| compound | symmetry | functional | remark | result | experiment |
|---|---|---|---|---|---|
| potassium hexachloromolybdate(III) | P2$_{1}$/c, No. 14 | DFT-PBE | - | formation energy -1.59 eV/atom | - |
| ZrCu$_{4}$In | F-43m, No. 216 | DFT-r2SCAN | - | bulk modulus 140 GPa | - |
| Rb$_{3}$AuH$_{5}$ | I4/mcm, No. 140 | DFT-r2SCAN | - | formation energy -0.19 eV/atom | - |
| GdAu2In | Fm-3m | DFT-PBE | - | bulk modulus 83 GPa | - |
| Si2SeS3 | P21 | r2SCANh | - | formation energy -0.67 eV/atom | - |
| ordered GeSe$_{0.5}$S$_{0.5}$ | P6$_{3}$mc, No. 186 | DFT-HSE06 | - | calculated least direct gap 0.87 eV | GeSe0.5S0.5 (alloy, Pnma): smallest direct gap 1.38 eV (polarised absorption and photoreflectance) |
| Co2(PO4)F | P-1 | r2SCAN+U | - | calculated band gap 3.46 eV | - |
| NaLiMgSi | F-43m, No. 216 | DFT-r2SCAN | - | density 1.89 g/cm³; energy above competing phases 45 meV/atom; cohesive energy 2.40 eV/atom | - |
| Na$_{2}$LiBO$_{3}$ | P2$_{1}$/m, No. 11 | DFT-r2SCAN | - | calculated band gap 4.02 eV | - |
| CsFeMo2O8 | P-3m1, trigonal | r2SCAN+U | - | volume 18.6 Å³/atom | - |
| Ta$_{2}$VPN | Cmcm, No. 63 | DFT-r2SCAN | - | shear modulus 118 GPa; Young's modulus 305 GPa | - |
| scandium bromide | P6$_{3}$/mmc, No. 194 | DFT-HSE06 | - | calculated least direct gap 3.35 eV | ScBr3 (R-3): optical gap 3.5 eV (p to d band edge, approximate, optical absorption) |
| PtIn$_{4}$ | P4/mmm, No. 123 | the RPA on formation and cohesion (on PBEsol's orbitals) | from fcc In | formation energy by the RPA -0.24 eV per atom | - |
| Ti3P4 | I-43d | a learned potential, on a structure that the potential relaxed and DFT didn't | - | volume by a learned potential, on a structure that it relaxed and DFT didn't 14.67 Å³ per atom; formation energy by a learned potential, on a structure that it relaxed and DFT didn't -0.808 eV per atom; energy above rivals by a learned potential, on a structure that it relaxed and DFT didn't 250 meV per atom | - |
| Ca2TiReO6 | P2_1/c, monoclinic | r2SCAN+U | - | formation energy -2.93 eV/atom | - |
| BaCu2SiP3 | P42/mmc | DFT-r2SCAN | - | calculated band gap 0.00 eV | - |